Computed values

At the HSE06+D3 level, triclinic gallium trichloride in P-1, triclinic shows a mean atomic volume of 30.8 Å3/atom. When GaCl3 (C2/m) is measured, the volume is 29.31 Å³/atom (diffraction).